Calculated properties

Q: What does HSE06@PBE give for SnGe4SeTe4 (space group Cm) (biaxially strained by -1% in the (010) plane)?
A: The calculated energy gap is 0.60 eV.

Q: What does HSE06@PBE give for LiPF6 (space group R-3) (biaxially strained by +2% in the (0001) plane)?
A: The calculated energy gap is 9.98 eV.

Q: What does HSE06@PBE give for Al2PSb (space group R3m) (uniaxial strain ∥ [0001]: -3%)?
A: The calculated energy gap is 1.01 eV.

Task: estimate the GGA-PBE result for NbVP2 (space group Imm2) (biaxially strained by -4.5% in the (001) plane).
Answer: calculated energy gap 0.00 eV

Q: What does GW (G₀W₀@PBEsol) give for WMoSe4 (space group P-6m2) (biaxially strained by +3% in the (0001) plane)?
A: The calculated energy gap is 0.99 eV.
As measured, Mo0.5W0.5Se2 (monolayer, P63/mmc) has an optical gap of 1.65 eV (monolayer, 12 K, photoluminescence).

Q: What does r2SCANh give for SnSSe (space group P3m1) (+0.8% biaxial strain in the (0001) plane)?
A: The calculated energy gap is 1.19 eV.
When SnSSe (alloy, P-3m1) is measured, the band gap is 1.59 eV (nanostructure, diffuse reflectance).

Task: estimate the r²SCAN result for AlN (+1.5% [0001]/[1-100] shear strain).
Answer: calculated energy gap 4.66 eV
When unstrained AlN (wurtzite, P63mc) is measured, the band gap is 6.1 eV (0 K).

Task: estimate the LDA result for TiNbSi4 (space group Pmma) (-1.5% biaxial strain in the (001) plane).
Answer: calculated energy gap 0.00 eV